Simulation summary

compound & symmetry & case & theory & remark & result & experimental value \\
\hline
MoPt2-type Pt2V(0 0 1) surface & - & 12.6 Å film & rev-vdW-DF2 & - & workfunction 5.5 eV & - \\
NaAgClBr & R3m & (11-20) surface, 4.1 Å film & DFT-PBE & - & calculated minimum vertical band gap 3.087 eV & - \\
Cd2HgSTe2 & P3m1 & Br substituting for Te (next to 1 Cd and 3 Hg), 1 in 8 & DFT-PBEsol & - & energy of substitution -0.1 eV & - \\
Sr4Se3S & Pm-3m & - & DFT-PBEsol & - & E_f -2.1 eV atom⁻¹ & - \\
ordered Ga0.6Al0.4As & Cm, no. 8 & Bi_As (site 4 of 5), 1 in 15 & DFT-PBE & - & energy of substitution 1.2 eV & - \\
InGaAlP3 (indium gallium aluminum phosphide) & Imm2, no. 44 & neutral In_Ga, 30-atom cell, from the pure elements & PET-OMAD-S+D3(BJ) (machine-learned potential) & - & energy of formation 0.4 eV & - \\
Bi2SSeTe & R3m, no. 160 & freestanding sheet, 2 layers & DFT (LDA) & doubtful & CBM depth below vacuum 5.4 eV & - \\
LiInSe2 (lithium indium selenide) & Pna21, no. 33 & (0 1 0) surface plane, 4.3 Å film & PBEsol+D3 & - & valence band maximum below the vacuum level 6.3 eV & - \\
TaMo2N3 (tantalum molybdenum nitride) & Pmm2, no. 25 & neutral V_N (site 3 of 4), 24-atom cell & DFT-PBE & - & density of states within about 0.4 eV of the Fermi energy 0.405 states/eV per atom & - \\
LiGaTe2 & R3m & (11-20) surface, 8.7 Å film & RPBE & doubtful: it includes the strain energy of another functional's geometry & surface energy per unit area 0.1 J/m^2 & - \\
α-PbO2-type SnO2 & Pbcn & - & MACE-MPA-0 (machine-learned potential) & - & cell volume per atom 12 Å³/atom & SnO2 (P42/mnm): volume 11.91 Å³/atom (diffraction) \\
PbSn4Te5 (lead tin telluride) & I4/mmm, no. 139 & (1 1 0) surface plane, 6.4 Å film & DFT-PBE & - & valence band maximum below the vacuum level 4.0 eV & - \\
ordered Hf0.8Zr0.2Se2 & C2/m, no. 12 & - & r2SCAN+rVV10 & doubtful: it includes the strain energy of another functional's geometry & E_f -1.6 eV atom⁻¹ & - \\
3R-MoS2 & - & freestanding sheet, 2 layers & DFT-HSE06 & doubtful: the step to a band edge, which was taken from another method's bands, may not hold here & CBM depth below vacuum 4.0 eV & MoS2 (P63/mmc): electron affinity 4 eV \\
Se3S5 & Cm, no. 8 & - & PBE+D3(BJ) & - & density of states within about 0.4 eV of the Fermi energy 0.443 states/eV per atom & - \\
ordered Sn0.375Si0.125Ge0.5 & P3m1, no. 156 & neutral Sn_Si, 32-atom cell, from the pure elements & DFT-PBE & - & energy of formation 0.1 eV & - \\
ordered ZnS0.6Se0.4(11-20) surface & R3m, no. 160 & 3.9 Å film & DFT-PBEsol & - & CBM depth below vacuum 3.2 eV & - \\
D022 Al3Ta(1 0 0) surface & - & 15.3 Å film & DFT-PBEsol & - & density of states within about 0.2 eV of the Fermi energy 0.328 states/eV per atom & - \\
Sb2Se3 & Pnma, no. 62 & freestanding sheet, 2 layers & SevenNet-0+D3(BJ) (machine-learned potential) & - & energy of cleavage 0.5 J/m^2 & - \\
alpha-cristobalite SiO2(0 0 1) surface & - & 7.0 Å film & DFT-HSE06 & - & calculated energy gap 5.2 eV & bulk SiO2 (amorphous, fused silica): band gap 9.0 eV (298 K) \\
Hg3SeTe2 & P3m1 & (11-20) surface, 6.8 Å film & DFT-PBEsol & - & surface energy per unit area 0.2 J/m^2 & - \\
HfZr2Ti2N5 & Cm & B substituting for N (next to 1 Hf, 1 Ti and 4 Zr), 1 in 15 & DFT-r2SCAN & - & density of states within about 0.4 eV of the Fermi energy 0.356 states/eV per atom & - \\
wurtzite ZnSe(10-10) surface & - & 3.5 Å film & HSE06@PBE & - & calculated energy gap 3.2 eV & bulk ZnSe (wurtzite, P63mc): band gap 2.8 eV \\
ordered WS1.5Se0.5 & Cm, no. 8 & freestanding sheet, 2 layers & DFT (LDA) & doubtful & valence band maximum below the vacuum level 5.3 eV & - \\
CdCl2-type MgCl2 & - & freestanding sheet, 2 layers & DFT-HSE06 & - & valence band maximum below the vacuum level 9.2 eV & - \\
TiHfNbC3 (titanium hafnium niobium carbide) & P3m1, no. 156 & neutral C_i, 24-atom cell & DFT-PBEsol & - & density of states within about 0.4 eV of the Fermi energy 0.281 states/eV per atom & - \\
SrCuNiAs2 (strontium copper nickel arsenide) & I-4m2, no. 119 & Ge_As, 1 in 10 & DFT-PBEsol & - & density of states within about 0.4 eV of the Fermi energy 0.395 states/eV per atom & - \\
Al4Tl4P4Sb3As & P3m1, no. 156 & - & DFT-r2SCAN & - & cell volume per atom 27 Å³/atom & - \\
ZnGeN2(10-10) surface & R-3m, no. 166 & 4.3 Å film & PET-OMAD-S (machine-learned potential) & - & surface energy per unit area 1.5 J/m^2 & - \\
ordered Hf0.5Zr0.5O2 & P-4m2, no. 115 & neutral Zr_i, under -1% of biaxial strain in the (001) plane, 24-atom cell & DFT-PBEsol & - & calculated widest DOS gap near the Fermi level EF 1.862 eV; calculated HOMO-LUMO energy gap ΔEHL 1.074 eV & - \\
Al8Te2Se3S3 & Cm, no. 8 & freestanding sheet, 1 layer & SCAN & doubtful & valence band maximum below the vacuum level 5.4 eV & - \\
B2 ScAg & Pm-3m & - & DFT-PBEsol & - & cell volume per atom 19 Å³/atom & volume 19.86 Å³/atom (diffraction) \\